Calculated properties

At the PBEsol level, V substituting for Mo in TaMoS4 (P-6m2) (1 in 4) (remark: doubtful) shows a density of states within about 0.4 eV of the Fermi level of 0.450 states/eV per atom.
According to PBE, the (010) face of In3GaSb4 (Cm) (6.9 Å thick film) has an ionization potential of 4.6 eV.
At the PBEsol level, the (11-20) face of TiWCN (P3m1) (4.3 Å thick film) (remark: doubtful: it includes the strain energy of another functional's geometry) shows a surface energy of 3.5 J/m².
According to PBEsol, a neutral silicon monovacancy (V_Si) in TaTiSi2 (R-3m) (28 atoms/cell) has a mean outward shift of the defect site's first shell of neighbours of 0.015 Å and a largest shift of a host atom of 0.044 Å.
According to PBE, the (0001) face of dhcp aluminium (P6_3/mmc) (4.7 Å thick film) has a theoretical band gap of 0.0 eV. When bulk Al (Fm-3m) is measured, the band gap is 0 eV (a metal, no gap).
According to HSE06, the (100) surface of CuNbO3 (C2/m) (7.6 Å film) has a theoretical band gap of 2.7 eV. In the lab, bulk CuNbO3 (phase not stated) shows a band gap of 2.0 eV (approximate).
According to LDA, Ge2Bi3SbTe8 (Pm) has a hole mass (harmonic mean over directions) of 0.076 m_e.
At the PBEsol level, the (0001) face of 2H-elemental silver (4.7 Å thick film) (remark: doubtful: the k-mesh, or the interpolation on it, may be too coarse) shows a work function of 4.6 eV. When Ag (Fm-3m) is measured, the work function is 4.7 eV (clean surface).
According to PBE, a neutral cadmium self-interstitial (Cd_i) in CaCd2As2 (P-3m1) (pure-element reservoirs, 30-atom supercell) (remark: doubtful) has a formation energy of 2.3 eV.
According to r2SCAN, Ba2SrPbHf4O12 (I4/mmm) has a density of 8.645 g/cm³, a mean distance to the nearest neighbour of 2.233 Å, a lattice constant a of 5.853 Å, a lattice constant c of 16.55 Å, a mean distance from Sr to its 12 nearest neighbours of 2.904 Å and a mean distance from Pb to its 12 nearest neighbours of 2.917 Å.
At the PBE+D4 level, a neutral gallium monovacancy (V_Ga) (next to 1 Ga and 3 Se) in Ga2SeS (P-3m1) (pure-element reservoirs, 32-atom supercell) (remark: doubtful: it includes the strain energy of another functional's geometry) shows a formation energy of 2.9 eV.
At the rSCAN level, the (010) face of löllingite (iron diarsenide) (8.8 Å thick film) (remark: doubtful: it includes the strain energy of another functional's geometry) shows a surface energy of 1.4 J/m².
At the PBE+D3(BJ) level, InAlAsSb (R3m) (remark: doubtful) shows a density of states within about 0.2 eV of the Fermi level of 0.034 states/eV per atom.
According to PBE, a neutral titanium antisite on the silicon site (Ti_Si) (next to 5 Si, 2 Ta and 3 Ti) in TiTa2Ge2Si4 (C2) (pure-element reservoirs, 27-atom supercell) has a formation energy of 1.0 eV.
At the LDA level, the (110) face of B2 VMn (4.0 Å thick film) (remark: doubtful) shows a density of states within about 0.2 eV of the Fermi level of 1.305 states/eV per atom.
According to PBE, MnP-type PdSi (Pnma) has a lattice constant a of 5.650 Å, a lattice constant b of 3.434 Å and a lattice constant c of 6.204 Å. In the lab, it shows a = 5.617, b = 3.391, c = 6.153 Å (diffraction, on the paper's own axes).
According to RPBE, a substitutional carbon impurity at the nitrogen site (C_N) (site 3 of 4) in Y6InAlN8 (C2/m) (12.5% C substitution) has a net spin moment of the cell of 0.993 μB and a largest spin moment on one atom of 0.480 μB.
At the PBE level, In5AlAs6 (Cm) shows a lattice constant a of 22.45 Å, a lattice constant b of 4.318 Å, a lattice constant c of 7.482 Å and a β of the conventional cell of 109.5 °.
At the PBEsol level, the (0001) face of Mo3Sn (P6_3/mmc) (4.7 Å thick film) shows a work function of 4.8 eV.
At the PBEsol level, HfZr2GeSi2N8 (Pm) (remark: doubtful: it includes the strain energy of another functional's geometry) shows a formation energy of -1.2 eV per atom.
According to BLYP, alpha-quartz silicon dioxide (remark: doubtful: it includes the strain energy of another functional's geometry) has a formation energy of -2.9 eV per atom. In experiments on SiO2 (P3121), the formation enthalpy is -911 kJ/mol (α-quartz, 298 K).
According to optB88-vdW, a substitutional cadmium impurity at the indium site (Cd_In) in InGaTe2 (R-3m) (1 in every 7 substituted) (remark: doubtful: it includes the strain energy of another functional's geometry) has a substitution energy of 0.0 eV.
According to HSE06, zinc-blende AlAs (F-43m) has a theoretical band gap of 2.2 eV. Measurements on it find a band gap of 2.13 eV (zincblende, 300 K, indirect).
At the PBEsol level, the (010) face of HfRuTiN3 (Imm2) (6.2 Å thick film) shows a mean distance to the nearest neighbour of 2.025 Å, a distance between the film's outermost nuclei of 4.462 Å and a shortest distance between two atoms of 1.937 Å.
According to WC, HfTiN2 (P4/mmm) has a density of states within about 0.4 eV of the Fermi level of 0.395 states/eV per atom.
According to PBE+D3(BJ), a neutral aluminum antisite on the gallium site (Al_Ga) (site 1 of 3) in Ga3AlO6 (Cm) (pure-element reservoirs, 30-atom supercell) (remark: doubtful: it includes the strain energy of another functional's geometry) has a formation energy of -2.9 eV.
At the HSE06@PBE level, a sheet of MoSSe (Cm) (2 layers) shows an electron affinity of 3.8 eV.
According to PBE, Cs2PbGeCl6 (Fm-3m) has a hole mass (harmonic mean over directions) of 0.162 m_e, a shear modulus (Hill average) of 11.57 GPa, a Young's modulus (Hill average) of 29.97 GPa, a highest zone-centre vibration of the computed cell of 244.9 cm⁻¹, a Poisson's ratio (Hill average) of 0.295 and a longitudinal speed of sound in a polycrystal of 3.274 km/s.
At the PBE level, Ba2TiPbO6 (P4mm) shows a shear modulus (Hill average) of 63.81 GPa, a Young's modulus (Hill average) of 158.7 GPa, an elastic constant C11 of 229.1 GPa, an elastic constant C12 of 70.98 GPa, an elastic constant C13 of 62.36 GPa and an elastic constant C33 of 122.9 GPa.
According to PBE+D3(BJ), the (11-20) face of Ge3Si2C (P3m1) (7.4 Å thick film) (remark: doubtful: it includes the strain energy of another functional's geometry) has a surface energy of 1.1 J/m².
According to PBEsol, a substitutional cadmium impurity at the antimony site (Cd_Sb) in Ba2SrPt3Sb3 (R32) (1 in every 12 substituted) has a lattice constant a of 7.870 Å, a lattice constant c of 14.05 Å, a mean distance from the doped site to its 3 nearest neighbours of 2.705 Å and a change in volume per atom of -0.365 %.
At the PBE0@PBE level, the (11-20) face of K2Sn2AsSb (P3m1) (6.5 Å thick film) shows an ionization potential of 3.9 eV.